MoWS3Se [P3m1, #156], neutral W_Mo center, 24-atom supercell by HSE06@PBE → calculated largest spacing between adjacent energy levels near the Fermi level 1.263 eV, calculated energy separation between the highest filled and lowest empty states 1.263 eV
Cd3S2Se [P3m1, #156] by revPBE+D3(BJ) → calculated largest spacing between adjacent energy levels near the Fermi level 0.774 eV, calculated energy separation between the highest filled and lowest empty states 0.774 eV
AlGaSc2O6 [Cm, #8] by r2SCAN → calculated largest spacing between adjacent energy levels near the Fermi level 3.440 eV, calculated energy separation between the highest filled and lowest empty states 3.440 eV
PbCa2O4 [Pbam, #55], neutral Va_Pb center, 28-atom supercell by PBE → calculated largest spacing between adjacent energy levels near the Fermi level 1.133 eV, calculated energy separation between the highest filled and lowest empty states 0.000 eV [observed: PbCa2O4 (Pbam): optical gap 2.94 eV (from a Tauc plot, at an unstated temperature, by diffuse reflectance, on a powder)]